r2SCAN gives ordered W0.125Mo0.875N (space group Cm, No. 8) a N(E) within ~0.4 eV of EF of 0.358 states/eV per atom.
optB88-vdW gives a Re-on-Ta substitution in TaMoS2Se2 (space group P-6m2, No. 187) (1 in 4) a N(E) within ~0.4 eV of EF of 0.223 states/eV per atom.
PBE0 gives a neutral As vacancy (site 1 of 4) in Ga5PAs4 (space group Cm) (30-atom cell) a theoretical widest DOS gap near the Fermi level EF of 0.350 eV and a theoretical energy of the lowest unoccupied state relative to the highest occupied state of 0.000 eV. When undoped Ga5PAs4 (alloy, F-43m) is measured, the band gap is 1.62 eV (300 K).
PBE gives Cd substituting for In in In (space group Im-3m) (1 in 32) (remark: doubtful) a N(E) within ~0.4 eV of EF of 0.506 states/eV per atom.
SevenNet-l3i5 (machine-learned potential) gives a Sb-on-Ge substitution (site 1 of 3) in ordered Ge0.3Si0.7 (space group Cm, No. 8) (1 in 9) a substitution energy E_sub of 0.83 eV.
WC predicts that the (11-20) surface of ordered In0.5Ga0.5Bi (space group R-3m, No. 166) (8.5 Å film) (remark: doubtful) has a N(E) within ~0.2 eV of EF of 0.522 states/eV per atom.
PBEsol gives the (110) surface of rock-salt lanthanum monoselenide (space group Fm-3m, No. 225) (6.4 Å film) a work function φ of 2.48 eV.
PBEsol predicts that the (11-20) surface of MgScGaO4 (space group R3m, No. 160) (8.2 Å film) has an ionization potential (IP) of 5.70 eV.